{"formula": "LiNbAu2", "sg": "Fm-3m", "xc": "a learned potential, on a structure that the potential relaxed and DFT didn't", "MLIP-relaxed volume (no DFT relaxation) [Å³ per atom]": 16.19, "MLFF formation energy E_form of the MLFF-optimised structure without DFT re-optimisation [eV per atom]": -0.124, "energy relative to competing phases from a machine-learning potential, on a geometry optimized with the potential but not with DFT [meV per atom]": 190}
{"formula": "Na3BO3", "sg": "P2_1/c, #14", "xc": "a learned potential, on a structure that the potential relaxed and DFT didn't", "MLIP-relaxed volume (no DFT relaxation) [Å³ per atom]": 11.88, "MLFF formation energy E_form of the MLFF-optimised structure without DFT re-optimisation [eV per atom]": -2.230, "energy relative to competing phases from a machine-learning potential, on a geometry optimized with the potential but not with DFT [meV per atom]": -74, "experiment": "volume 12.18 Å³/atom (diffraction)"}
{"formula": "Ca2NiSi2O7", "sg": "P-421m", "xc": "a learned potential, on a structure that the potential relaxed and DFT didn't", "MLIP-relaxed volume (no DFT relaxation) [Å³ per atom]": 12.66, "MLFF formation energy E_form of the MLFF-optimised structure without DFT re-optimisation [eV per atom]": -2.989, "energy relative to competing phases from a machine-learning potential, on a geometry optimized with the potential but not with DFT [meV per atom]": 65}
{"formula": "KRu2Sn2B", "sg": "P4/mmm, #123", "xc": "a learned potential, on a structure that the potential relaxed and DFT didn't", "MLIP-relaxed volume (no DFT relaxation) [Å³ per atom]": 18.90, "MLFF formation energy E_form of the MLFF-optimised structure without DFT re-optimisation [eV per atom]": -0.150, "energy relative to competing phases from a machine-learning potential, on a geometry optimized with the potential but not with DFT [meV per atom]": 138}
{"formula": "Li4CN2F2", "sg": "P2/m, #10", "xc": "a learned potential, on a structure that the potential relaxed and DFT didn't", "MLIP-relaxed volume (no DFT relaxation) [Å³ per atom]": 10.14, "MLFF formation energy E_form of the MLFF-optimised structure without DFT re-optimisation [eV per atom]": -1.771, "energy relative to competing phases from a machine-learning potential, on a geometry optimized with the potential but not with DFT [meV per atom]": 56}
{"formula": "SrIn8", "sg": "I4/mmm, #139", "xc": "a learned potential, on a structure that the potential relaxed and DFT didn't", "MLIP-relaxed volume (no DFT relaxation) [Å³ per atom]": 26.51, "MLFF formation energy E_form of the MLFF-optimised structure without DFT re-optimisation [eV per atom]": -0.155, "energy relative to competing phases from a machine-learning potential, on a geometry optimized with the potential but not with DFT [meV per atom]": 34}
{"formula": "Na2PdAu", "sg": "I4/mmm, #139", "xc": "a learned potential, on a structure that the potential relaxed and DFT didn't", "MLIP-relaxed volume (no DFT relaxation) [Å³ per atom]": 17.93, "MLFF formation energy E_form of the MLFF-optimised structure without DFT re-optimisation [eV per atom]": -0.118, "energy relative to competing phases from a machine-learning potential, on a geometry optimized with the potential but not with DFT [meV per atom]": 64}
{"formula": "Be3CO", "sg": "R3m, #160", "xc": "a learned potential, on a structure that the potential relaxed and DFT didn't", "MLIP-relaxed volume (no DFT relaxation) [Å³ per atom]": 7.05, "MLFF formation energy E_form of the MLFF-optimised structure without DFT re-optimisation [eV per atom]": -1.257, "energy relative to competing phases from a machine-learning potential, on a geometry optimized with the potential but not with DFT [meV per atom]": 212}
{"formula": "WIrSi", "sg": "Pnma, #62", "xc": "a learned potential, on a structure that the potential relaxed and DFT didn't", "MLIP-relaxed volume (no DFT relaxation) [Å³ per atom]": 14.00, "MLFF formation energy E_form of the MLFF-optimised structure without DFT re-optimisation [eV per atom]": -0.368, "energy relative to competing phases from a machine-learning potential, on a geometry optimized with the potential but not with DFT [meV per atom]": 81}
{"formula": "Sr2MgMoN4", "sg": "P3_121, #152", "xc": "a learned potential, on a structure that the potential relaxed and DFT didn't", "MLIP-relaxed volume (no DFT relaxation) [Å³ per atom]": 16.51, "MLFF formation energy E_form of the MLFF-optimised structure without DFT re-optimisation [eV per atom]": -0.945, "energy relative to competing phases from a machine-learning potential, on a geometry optimized with the potential but not with DFT [meV per atom]": -9}
{"formula": "Y2Zr2TcH6", "sg": "I4/mmm, #139", "xc": "a learned potential, on a structure that the potential relaxed and DFT didn't", "MLIP-relaxed volume (no DFT relaxation) [Å³ per atom]": 11.76, "MLFF formation energy E_form of the MLFF-optimised structure without DFT re-optimisation [eV per atom]": -0.610, "energy relative to competing phases from a machine-learning potential, on a geometry optimized with the potential but not with DFT [meV per atom]": 46}
{"formula": "ZrZn2Al2", "sg": "I4/mmm, #139", "xc": "a learned potential, on a structure that the potential relaxed and DFT didn't", "MLIP-relaxed volume (no DFT relaxation) [Å³ per atom]": 16.67, "MLFF formation energy E_form of the MLFF-optimised structure without DFT re-optimisation [eV per atom]": -0.196, "energy relative to competing phases from a machine-learning potential, on a geometry optimized with the potential but not with DFT [meV per atom]": 202}
{"formula": "BeGeB2O5", "sg": "P2_1/c, #14", "xc": "a learned potential, on a structure that the potential relaxed and DFT didn't", "MLIP-relaxed volume (no DFT relaxation) [Å³ per atom]": 10.04, "MLFF formation energy E_form of the MLFF-optimised structure without DFT re-optimisation [eV per atom]": -2.475, "energy relative to competing phases from a machine-learning potential, on a geometry optimized with the potential but not with DFT [meV per atom]": 61}
{"formula": "CuPCl8", "sg": "C2/c, #15", "xc": "a learned potential, on a structure that the potential relaxed and DFT didn't", "MLIP-relaxed volume (no DFT relaxation) [Å³ per atom]": 25.97, "MLFF formation energy E_form of the MLFF-optimised structure without DFT re-optimisation [eV per atom]": -0.634, "energy relative to competing phases from a machine-learning potential, on a geometry optimized with the potential but not with DFT [meV per atom]": 55}
{"formula": "KPdGe", "sg": "P4/nmm", "xc": "a learned potential, on a structure that the potential relaxed and DFT didn't", "MLIP-relaxed volume (no DFT relaxation) [Å³ per atom]": 24.68, "MLFF formation energy E_form of the MLFF-optimised structure without DFT re-optimisation [eV per atom]": -0.330, "energy relative to competing phases from a machine-learning potential, on a geometry optimized with the potential but not with DFT [meV per atom]": 56}
{"formula": "Na2Ti4C3F3", "sg": "P-3m1, #164", "xc": "a learned potential, on a structure that the potential relaxed and DFT didn't", "MLIP-relaxed volume (no DFT relaxation) [Å³ per atom]": 11.03, "MLFF formation energy E_form of the MLFF-optimised structure without DFT re-optimisation [eV per atom]": -1.751, "energy relative to competing phases from a machine-learning potential, on a geometry optimized with the potential but not with DFT [meV per atom]": 152}